| Compound | Symmetry | Case | Theory | Result | experimental value |
|---|---|---|---|---|---|
| InAlP2 | I-42d, #122 | temperature: 300, bands: hse06, carriers: electrons, doping: 19 | strained cells' levels (r²SCAN, without spin-orbit coupling) | conduction-band deformation potential 2.3 eV | - |
| Ti4ZnC3 | P63/mmc, #194 | spin-orbit: if heavy | r²SCAN | ρ_ph(300 K) along the best-conducting direction (r2SCAN, SOC-corrected where applicable) 17.63 micro-ohm cm; resistivity anisotropy ρ_max/ρ_min (r2SCAN, with any spin-orbit correction) 3.90; phonon contribution to the resistivity at 77 K from Ziman's formula with the r2SCAN functional and any spin-orbit coupling (SOC) correction 3.62 micro-ohm cm; (1/ρ)(dρ/dT) of the phonon-limited resistivity at room temperature in r2SCAN with any SOC correction 0.403 % per K; electron Drude lifetime τ_D at room temperature from r2SCAN, with spin–orbit correction if any 19.8 fs; unscreened plasma frequency (r2SCAN, spin-orbit corrected where applicable) 3.25 eV | - |
| Ni3InGa2 | P-6m2, #187 | - | r²SCAN | average volume per atom 15.0 Å³/atom | - |
| half-Heusler MgCuSb | F-43m, #216 | - | PBEsol | average volume per atom 19.5 Å³/atom | volume = 19.55 Å³/atom (diffraction) |
| Tl4BaTe3 | I4/mcm, #140 | - | r²SCAN+rVV10 | elastic shear modulus 12 GPa; Young's modulus of elasticity 32 GPa | - |
| zircon-type lutetium phosphate | - | - | r²SCAN | net spin moment 0.00 μB/atom | - |
| Zr3NbN4 | Pm-3m, #221 | (310) surface | r²SCAN | surface energy σ 1.95 J/m2 | - |
| PbMo3Te3 | Imma, #74 | - | r²SCAN+rVV10 | heat of formation -0.19 eV/atom | - |
| BiCuS2 | Pnma, #62 | - | HSE06+D3 | heat of formation -0.36 eV/atom | formation enthalpy = -138.2 kJ/mol (298 K, EMF) |
| Ge5Te6 | R-3m, #166 | - | r²SCAN+rVV10 | incompressibility 40 GPa | - |
| LiSrP | P63/mmc, #194 | - | r²SCAN+rVV10 | net spin moment 0.00 μB/atom | - |
| Na4Sr(CN2)3 | Im-3m | - | r²SCAN | theoretical bandgap energy 3.62 eV | - |
| ZrSn3O8 | P2/m, #10 | - | r²SCAN | incompressibility 208 GPa | - |
| ZrAt2 | P63/mmc, #194 | - | HSE06 | theoretical E_g (direct) 1.42 eV | - |
| Nb6IrSi | Pm-3, #200 | (321) surface | r²SCAN | electron work function 3.84 eV | - |
| Ti2Nb3Co4CuGe4Si | I-4m2, #119 | temperature: 300 | Boltzmann equation in r²SCAN | orientationally averaged κ_lat at room temperature from r2SCAN 18.3 W m-1 K-1; lattice thermal conductivity along the least conductive direction at room temperature (BTE, r2SCAN) 11.87 W m-1 K-1; max-to-min anisotropy ratio of the phonon thermal conductivity at room temperature from r²SCAN BTE calculations 1.81; mean fractional phonon linewidth at room temperature from r²SCAN Boltzmann transport calculations 0.36 %; off-diagonal share of the lattice thermal conductivity at room temperature from r2SCAN Boltzmann transport 1.42 % | - |
| Sc3SiB5 | R32, #155 | - | r²SCAN | Allen-Dynes logarithmic average frequency ω_ln calculated with the r2SCAN functional 46.7 meV; λ⟨ω²⟩ (r2SCAN) 830 meV² | - |
| MgBeS2 | Pna21, #33 | - | r²SCAN+rVV10 | theoretical density 2.24 g cm⁻³; signed distance to the hull of all other phases (positive above) 68 meV per atom; cohesion energy 4.36 eV/atom | - |
| Ge2IrReS2 | Pm, #6 | - | r²SCAN+rVV10 | heat of formation -0.36 eV/atom | - |
| AgInTeSe | I212121, #24 | temperature: 300 | r²SCAN | κ_L along c at room temperature (r2SCAN-BTE) 0.93 W m-1 K-1 | - |
| Na4Cu2TiGeO8 | P-1 | - | r²SCAN+U | average volume per atom 10.4 Å³/atom | - |
| KBeAs | P63/mmc, #194 | (11-24) surface | r²SCAN+rVV10 | ionisation energy 3.69 eV | - |
| Zr2BeBN | P63/mmc, #194 | - | r²SCAN | net spin moment 0.00 μB/atom | - |
| ZrRuOsSn | F-43m, #216 | - | HSE06 | theoretical bandgap energy 0.82 eV | - |
| Ag2InGaTe3Se | P1, #1 | - | r²SCAN | elastic shear modulus 16 GPa; Young's modulus of elasticity 42 GPa | - |
| normal spinel magnesium indium oxide | - | (100) surface | r²SCAN | surface energy σ 1.24 J/m2 | - |
| Ti2TlC | P63/mmc | - | r²SCAN | average volume per atom 15.3 Å³/atom | - |
| silver tantalate (AgTaO3) | R-3c, #167 | - | r²SCANh | net spin moment 0.00 μB/atom | - |
| TiO2 | Pbcn | - | r²SCAN | elastic shear modulus 110 GPa; Young's modulus of elasticity 280 GPa | TiO2 (phase not stated): Young's modulus = 287 GPa (single crystal); TiO2 (rutile, P42/mnm): shear modulus = 111.5 GPa (polycrystal, 298 K) |
| CuBO2 | I-42d | temperature: 300 | HSE06 | κ_ph at room temperature along the most thermally conductive direction, from the BTE at the HSE06 level 9.31 W m-1 K-1; average lattice thermal conductivity without isotope scattering at room temperature from the Boltzmann transport equation using HSE06 8.86 W m-1 K-1; fraction of the scattering of heat-carrying phonons arising from four-phonon (4ph) processes in an HSE06 Boltzmann transport calculation at room temperature 21.8 %; MFP below which phonons contribute 50% of κ_lat at room temperature (HSE06, BTE) 58.2 nm; phonon thermal conductivity along a at room temperature from the BTE with HSE06 force constants 8.50 W m-1 K-1; HSE06-BTE κ_l ∥ b at room temperature 8.50 W m-1 K-1 | - |
| PdBr2 | R-3 | - | phonons at Γ and the response to a field (r²SCAN) | static dielectric constant used in AMSET 6.9; effective polar-optical-phonon (POP) energy 19 meV | - |
| YGa2 | P6/mmm, #191 | spin-orbit: if heavy | r²SCAN | line resistivity at 8 nm linewidth and 300 K (square cross-section, r2SCAN with any spin-orbit coupling correction) 37.7 micro-ohm cm | - |